Simulation summary

formula & space group & system & experiment & theory & ΔH$_f$ [eV per atom] \\
\hline
BiMnF$_6$ & P4$_2$/m, tetragonal & - & - & r2SCAN+U+rVV10 & -2.66 \\
Bi$_6$WO$_{12}$ & R$\bar{3}$, rhombohedral & - & - & r2SCAN+rVV10 & -1.59 \\
La2MgIn & Pm-3m & - & - & r2SCAN meta-GGA & -0.39 \\
Zn$_4$SnP$_4$ & P4$_2$/nmc, tetragonal & no spin & - & r2SCAN+rVV10 & -0.25 \\
Na5PI2 & R-3m & - & - & r2SCAN meta-GGA & -0.94 \\
Cs$_2$TlNiICl$_5$ & I4/mmm, tetragonal & - & - & r2SCAN+rVV10 & -1.48 \\
Rb2SrMn4P4 & I4/mmm & - & - & r2SCAN+rVV10 & -0.80 \\
GeS$_2$ (germanium disulphide) & C2, monoclinic & - & GeS2 (P21/c): formation enthalpy = -125 kJ/mol (at 298 K, by fluorine bomb calorimetry) & HSE06 hybrid DFT & -0.38 \\
Ge3As6S & C2/m & - & - & r2SCAN+rVV10 & -0.09 \\
NiZrSnO6 & P312 & - & - & r2SCAN+U+rVV10 & -2.05 \\
Ga$_2$TaSe$_5$ & P1, triclinic & - & - & r2SCAN+rVV10 & -0.72 \\
CoNi$_7$ & Im$\bar{3}$m, cubic & - & - & r2SCAN meta-GGA & 0.10 \\
Cs$_3$RbCr$_3$GeBr$_6$Cl$_6$ & R$\bar{3}$m, rhombohedral & - & - & r2SCAN+rVV10 & -1.57 \\
PdBi2 & I4/mmm & - & - & r2SCAN meta-GGA & -0.15 \\
Mg$_3$SbP & P4/nmm, tetragonal & - & - & r2SCAN+rVV10 & -0.52 \\
In (indium metal) & Cmce, orthorhombic & no spin & - & r2SCAN meta-GGA & -0.02 \\